DFT results

LaPtSn (space group P$\bar{6}$m2), (11$\bar{2}$0)-plane biaxial strain: -3.6% by LDA -> mean atomic volume 22.7 Å³/atom; vs observed: unstrained LaPtSn (Pnma): volume 23.63 Å³/atom (diffraction)
spinel MgV2O4 (space group Fd-3m), +1% biaxial strain in the (001) plane by optB88-vdW (remark: not the ground state) -> magnetic moment 0.56 Bohr magnetons per atom